First-principles data

PBE+rVV10L gives the (001) face of In [Fm-3m, no. 225] (14.4 Å thick film) a work function φ of 4.0 eV. In the lab, In (I4/mmm) shows a work function of 4.12 eV.
GGA-PBE predicts that GaAlLa<sub>2</sub>O<sub>6</sub> [C2/m, no. 12] has a conduction-band effective mass of 0.66 m0.
PBE+D3(BJ) predicts that GaIn<sub>3</sub>Se<sub>3</sub>S [P3m1, no. 156] has a lattice parameter along the a axis of 3.925 angstrom, a c of 16.31 angstrom, a density ρ of 5.212 g cm⁻³, a mean NN distance of 2.586 angstrom and a mean nearest-neighbour (NN) distance of sulfur for a coordination number of 3 of 2.545 angstrom.
GGA-PBE gives alpha-PbO2-type SnO<sub>2</sub> a lattice parameter along the a axis of 4.778 angstrom, a unit cell dimension b of 5.811 angstrom, a c of 5.293 angstrom, a density ρ of 6.812 g cm⁻³, a mean NN distance of 2.059 angstrom and a shortest interatomic distance of 2.059 angstrom. In experiments on it, a = 4.714, b = 5.727, c = 5.214 Å (powder, X-ray diffraction, on the paper's own axes). In experiments on SnO2 (phase not stated), the density is 6950 kg/m³ (tetragonal).